{"formula": "wurtzite InN", "sg": "P63mc", "case": "-1.5% biaxial strain in the (0001) plane", "xc": "PBEsol", "ΔE vs. the undeformed cell [meV/atom]": 5.932, "avg. in-plane stress (+ = tension) [GPa]": -3.943}
{"formula": "KCrAs2S7", "sg": "#5", "case": "+2.4% isotropic strain within the (001) plane", "xc": "HSE06", "magnetic moment per atom [Bohr magnetons per atom]": 0.3}
{"formula": "carbon", "sg": "#227", "observed": "volume 5.67 Å³/atom (diffraction)", "xc": "rVV10", "average volume per atom [Å³/atom]": 6}
{"formula": "ScHO2", "sg": "#36", "case": "at p = 4 GPa", "xc": "r²SCAN+rVV10", "average volume per atom [Å³/atom]": 10}